First-principles data

Experimentally, ScAu (Pm-3m) has a formation enthalpy of -152 kJ/mol. ScAu (Pm-3m) was studied in r2SCAN, where its formation energy equals -0.86 eV/atom.
Within r2SCANh, ZrS<sub>3</sub> (P2<sub>1</sub>/m, monoclinic) is found to have a highest phonon at Γ with LO-TO splitting of 555 cm⁻¹.
As measured, TlAsSe2 (P21/c) has a volume of 27.29 Å³/atom (293 K, diffraction). TlAsSe2 (P21/c) was studied in HSE06 (remark: it relaxed far from the starting structure), where its volume equals 30.9 Å³/atom.
In experiments on ZrCo2 (Fd-3m), the volume is 13.89 Å³/atom (diffraction). Within r2SCANh, C15 ZrCo<sub>2</sub> is found to have a volume of 14.2 Å³/atom.
As measured, Ce3Al (P63/mmc) has a volume of 29.27 Å³/atom (diffraction). hexagonal Ce<sub>3</sub>Al was studied in BEEF-vdW, where its volume equals 27.2 Å³/atom.
Within LAK, K<sub>2</sub>Mn(SO<sub>4</sub>)<sub>2</sub>·2H<sub>2</sub>O (P-1, triclinic) (on the r2SCAN+U structure) is found to have a calculated band gap of 4.03 eV.
In the lab, LuH2 (Fm-3m) shows a Debye temperature of 361 K. fluorite-type LuH<sub>2</sub> was studied in r2SCAN+D3, where its longitudinal speed of sound equals 4.47 km/s, its transverse speed of sound equals 2.68 km/s and its Debye temperature equals 404 K.
rutile MnF<sub>2</sub> was studied in HSE06+D3 (remark: D3 may have made this false), where its highest phonon at Γ with LO-TO splitting equals 503 cm⁻¹.
In experiments on FeF2 (amorphous), the saturation moment per atom is 1.3 μB (film, approximate; saturated at high field, below 21 K, magnetization). Within vdW-DF2, rutile FeF<sub>2</sub> (remark: in its own antiferromagnetic order) is found to have a magnetic moment of 0.00 μB/atom.
When EuF2 (Fm-3m) is measured, the shear modulus is 30.81 GPa (fluorite, 300 K, Hill average, ultrasonic pulse), the Poisson's ratio is 0.294 (fluorite, single crystal, 300 K, Hill average of single-crystal constants, ultrasonic pulse), the C11 is 121.6 GPa (fluorite, single crystal, 77 K, ultrasonic) and the C12 is 50.1 GPa (fluorite, single crystal, 77 K, ultrasonic). EuF2 (Fm-3m) was studied in BLYP, where its isotropic shear modulus equals 28.6 GPa, its isotropic Young's modulus equals 74.5 GPa, its isotropic Poisson's ratio equals 0.303, its elastic constant C11 equals 108 GPa, its elastic constant C12 equals 40.8 GPa and its elastic constant C13 equals 40.8 GPa.
In experiments on InAs (F-43m), the shear modulus is 31.4 GPa (zincblende, isotropic polycrystal average), the Young's modulus is 76 GPa (polycrystal), the Poisson's ratio is 0.282 (isotropic average of measured elastic constants), the C11 is 86.5 GPa (zincblende, single crystal, 2.4e+17 carriers per cm³, 300 K) and the C12 is 45.3 GPa. zinc-blende InAs (F-43m) was studied in vdW-DF-cx, where its isotropic shear modulus equals 25.4 GPa, its isotropic Young's modulus equals 66.0 GPa, its isotropic Poisson's ratio equals 0.298, its elastic constant C11 equals 76.1 GPa, its elastic constant C12 equals 43.5 GPa and its elastic constant C13 equals 43.5 GPa.
Within HSE06 with spin-orbit coupling, Pb<sub>2</sub>NbO<sub>2</sub>(SeO<sub>3</sub>)<sub>2</sub>Cl (P2<sub>1</sub>, monoclinic) (on the r2SCAN structure) is found to have a calculated least direct gap of 3.76 eV.
In experiments on CdTe (F-43m), the band gap is 1.45 eV (cubic). CdTe was studied in LAK, where its calculated band gap equals 1.11 eV.
Within vdW-DF3-opt2, CsInCl3 (I4/m) is found to have a lattice constant a of 16.870 Å and a lattice constant c of 10.994 Å.
As measured, Na2WO4 (Fd-3m) has a formation enthalpy of -370.2 kcal/mol (298 K). Within vdW-DF3-opt2, cubic Na<sub>2</sub>WO<sub>4</sub> is found to have a formation energy of -2.30 eV/atom.
Experimentally, Tl3AsS4 (Pnma) has a = 8.894, b = 10.855, c = 9.079 Å (diffraction, on the paper's own axes). Within optB86b-vdW, Tl3AsS4 (Pnma) is found to have a lattice constant a of 8.906 Å, a lattice constant b of 10.811 Å and a lattice constant c of 9.123 Å.
CsMnBr<sub>3</sub> (P6<sub>3</sub>/mmc, hexagonal) was studied in PBEsol, where its isotropic shear modulus equals 7.17 GPa, its isotropic Young's modulus equals 18.6 GPa, its isotropic Poisson's ratio equals 0.295, its elastic constant C11 equals 27.2 GPa, its elastic constant C12 equals 9.4 GPa and its elastic constant C13 equals 6.1 GPa.
In the lab, Y3Sc2Al3O12 (Ia-3d) shows a band gap of 6.0 eV (garnet, 298 K). Within DD-r2SCANH with spin-orbit coupling, YSAG (Y<sub>3</sub>Sc<sub>2</sub>Al<sub>3</sub>O<sub>12</sub>) (on the r2SCAN structure) is found to have a calculated least direct gap of 7.44 eV.
In the lab, RhSe2 (Pa-3) shows a = 6.002 Å (pyrite, 66.7 at.% Se, X-ray powder diffraction). Within revTPSS, pyrite-type RhSe<sub>2</sub> is found to have a lattice constant a of 6.013 Å.
Measurements on Sr2MgSi2O7 (P-421m) find an optical gap of 7.29 eV (powder, 10 K, host exciton peak in synchrotron VUV excitation spectrum). Sr-åkermanite (Sr2MgSi2O7) (P-421m) (on the r2SCAN structure) was studied in LC-ωPBE, where its calculated band gap equals 11.84 eV.
Experimentally, CdS (P63mc) has a band gap of 2.4 eV (greenockite). wurtzite CdS (P63mc) (on the r2SCAN+rVV10 structure) was studied in r2SCANh, where its calculated least direct gap equals 2.25 eV.
As measured, CaTaO2N (alloy, Pnma) has a band gap of 2.44 eV. Within QSGW, CaTaO2N (Pmc21) (on the r2SCAN structure) is found to have a calculated band gap of 3.55 eV.
Within SCAN, Cs<sub>2</sub>In<sub>2</sub>(Te<sub>4</sub>O<sub>10</sub>)(TeO<sub>3</sub>)<sub>2</sub> (P-1, triclinic) is found to have a formation energy of -1.42 eV/atom.
Experiment gives AlSb (F-43m) a smallest direct gap of 2.3 eV (zincblende, 295 K, critical point E0, electroreflectance). AlSb (on the r2SCAN+rVV10 structure) was studied in r2SCAN0, where its calculated least direct gap equals 3.23 eV.
As measured, Li2In2GeSe6 (Cc) has a = 12.723, b = 7.453, c = 12.67 Å (single crystal, 296 K, single-crystal diffraction, on the paper's own axes). Within r2SCAN+D4, Li<sub>2</sub>In<sub>2</sub>GeSe<sub>6</sub> (Cc, monoclinic) is found to have a lattice constant a of 12.796 Å, a lattice constant b of 7.469 Å, a lattice constant c of 12.721 Å and a cell angle β of 109.99 degrees.
Within rev-vdW-DF2, Cu2MnAl Heusler alloy (Fm-3m) is found to have a formation energy of -0.11 eV/atom.
Experiment gives Bi12SiO20 (I23) a volume of 15.63 Å³/atom (diffraction). Bi<sub>12</sub>SiO<sub>20</sub> (I23, cubic) was studied in SCAN, where its volume equals 15.7 Å³/atom.
Experiment gives Ag2WO4 (phase not stated) a formation enthalpy of -965.71 kJ/mol, or -1.4298 eV/atom. Within MS2, gamma-Ag2WO4 (Fd-3m) is found to have a formation energy of -1.17 eV/atom.
Measurements on CaCO3 (R-3c) find a C33 of 84 GPa (calcite), a C44 of 34.2 GPa (calcite, single crystal, 298 K) and a C66 of 46 GPa (Brillouin scattering). Within BEEF-vdW, calcite CaCO<sub>3</sub> (R-3c, rhombohedral) is found to have an elastic constant C33 of 82.1 GPa, an elastic constant C44 of 31.0 GPa and an elastic constant C66 of 44.8 GPa.
Measurements on RbF (Fm-3m) find a static permittivity of 5.99 (4.2 K). rock-salt RbF (Fm-3m, cubic) was studied in r2SCAN, where its static dielectric constant equals 6.1.
Measurements on Sn2S3 (Pnma) find a formation enthalpy of -254 kJ/mol (at 298 K, by Knudsen effusion). ottemannite Sn2S3 (Pnma) was studied in PBE+D3, where its formation energy equals -0.48 eV/atom.
In the lab, MgMoO4 (C2/m) shows a band gap of 4.97 eV (single crystal, optical absorption edge). beta-MgMoO<sub>4</sub> was studied in PBE0, where its calculated band gap equals 6.17 eV.